Q: What does r²SCAN give for RhCu₂Au in P4/mmm?
A: The states at the Fermi level is 0.77 per eV per atom.

Q: What does r²SCAN give for Zr₃Ir₂Zn in Pmma?
A: The states at the Fermi level is 0.39 per eV per atom.

Task: estimate the r²SCAN result for CaYAgZn in P4mm.
Answer: elastic constant (C11) 77.7 GPa, elastic constant (C12) 37.0 GPa, elastic constant (C13) 33.7 GPa, elastic constant (C33) 82.7 GPa, elastic constant (C44) 29.5 GPa and elastic constant (C66) 30.7 GPa

Task: estimate the r²SCAN result for YGe2 in Cmcm.
Answer: mean Bader charge (Y) 1.64 e and mean Bader charge (Ge) -0.82 e

Task: estimate the r²SCAN result for Mg14TiCu in P-6m2.
Answer: mean Bader charge (Mg) 0.55 e, mean Bader charge (Ti) -4.85 e and mean Bader charge (Cu) -2.52 e

Q: What does r²SCAN+U give for TlFeMo₂O₈ in Pnma?
A: The electron density of states mass is 17 m_e, the effective density of conduction states at 300 K is 1.8e+21 per cm³, the distance to the next conduction band of its spin is 0.00 eV, the hole mass is 5.0 m_e, the hole density of states mass is 8.7 m_e and the effective density of valence states at 300 K is 6.4e+20 per cm³.

Q: What does r²SCAN+rVV10 give for Ba2Te2S5 in P-1?
A: The electron density of states mass is 2.7 m_e, the effective density of conduction states at 300 K is 1.1e+20 per cm³, the distance to the next conduction band is 0.54 eV, the hole mass is 1.1 m_e, the hole density of states mass is 2.0 m_e and the effective density of valence states at 300 K is 7.3e+19 per cm³.

Task: estimate the r²SCAN+rVV10 result for Mg₂In₂Se₄S in P3̄m1.
Answer: gap slope with pressure 44.1 meV/GPa, calculated gap slope with log volume -1.62 eV, calculated least direct gap slope with log volume -1.62 eV and hydrostatic bulk modulus 36.9 GPa

Task: estimate the r²SCAN result for Ru₄AlSi₃ in I4/mmm.
Answer: bulk modulus 269 GPa

Task: estimate the r²SCAN result for RaY₂Si₂S₈ in Cc.
Answer: electrons per atom (filled shells, Y 4d) 1.6, electrons per atom (filled shells, Si 3p) 2.2, electrons per atom (filled shells, S 3p) 4.8 and band centre from the valence band top (filled shells, S 3p) -2.10 eV

Task: estimate the r²SCAN+rVV10 result for BaMgBiSb in I4/mmm.
Answer: colour CIELAB (L*) 60, colour CIELAB (a*) 0.00, colour CIELAB (b*) -15 and colour CIELAB (C*) 15

Task: estimate the r²SCAN+rVV10 result for Y₆SnSe₄ in Cmcm.
Answer: electrons per atom (filled shells, Se 4p) 4.6 and band centre from the Fermi level (filled shells, Se 4p) -5.04 eV

Task: estimate the r²SCAN result for VCo₃Pt₁₂ in P4/mmm.
Answer: states at Fermi level with spin-orbit coupling 0.90 per eV per atom and cohesive energy with spin-orbit coupling 5.24 eV/atom

Task: estimate the r²SCAN result for ScCu2Ga2 in Immm (remark: metallic, and in good metals electrons carry most of the heat).
Answer: bulk over shear modulus 1.92, longitudinal sound speed 5.16 km/s, transverse sound speed 2.86 km/s, mean sound speed 3.19 km/s, Debye temperature 383 K and minimum lattice thermal conductivity 0.99 W/(m K)

Q: What does r²SCAN give for La₂Rh₃In in R3̄m?
A: The absorption of a small sphere in water (400 to 700 nm) is 13 μm²/μm³ and the absorption of a small sphere in water (700 to 1350 nm) is 4.2 μm²/μm³.

Q: What does r²SCAN with spin–orbit coupling give for RuGe₄P₄ in P1?
A: The valence spin splitting is 0.00 meV, the valence spin splitting coefficient α is 0.06 eV Å, the conduction spin splitting is 0.00 meV and the conduction spin splitting coefficient α is 0.11 eV Å.

Task: estimate the r²SCAN result for Na₂SnSiO₄(CO₃) in P2₁/m.
Answer: formation energy -2.13 eV per atom

Task: estimate the r²SCAN result for Tl in P63/mmc.
Answer: volume 30.1 Å³ per atom
Experiment gives it a volume of 28.57 Å³/atom (297 K, diffraction).

Q: What does r²SCAN+rVV10 give for C₆H₂₈As₄N₂O₂₀Zn₄ in P1̄?
A: The calculated least direct gap is 4.02 eV.

Q: What does r²SCAN+U give for Cs₂VF₄ in I4/mmm?
A: The electrons per atom (filled shells, Cs 5p) is 5.9, the band centre from the valence band top (filled shells, Cs 5p) is -9.11 eV, the electrons per atom (filled shells, V 3d) is 3.4, the band centre from the valence band top (filled shells, V 3d) is -0.73 eV, the electrons per atom (filled shells, F 2p) is 5.8 and the band centre from the valence band top (filled shells, F 2p) is -5.42 eV.

Q: What does r²SCAN give for FeCo₂Ni₉ in P4/mmm?
A: The magnetisation is 1.24 T and the spin polarisation at Fermi level is -69 %.

Q: What does r²SCAN+rVV10 give for platinum dioxide (PtO₂) in R3̄m?
A: The electron mass (in the ab plane) is 0.89 m_e and the electron mass (along c) is 1.2 m_e.

Task: estimate the r²SCAN result for CaAuZn in Pnma.
Answer: permittivity at 633 nm (ε1) -3.1 and permittivity at 633 nm (ε2) 14

Task: estimate the r²SCAN result for CaRu₂GaC in Cmcm.
Answer: colour CIELAB (L*) 77, colour CIELAB (a*) 3, colour CIELAB (b*) 3 and colour CIELAB (C*) 4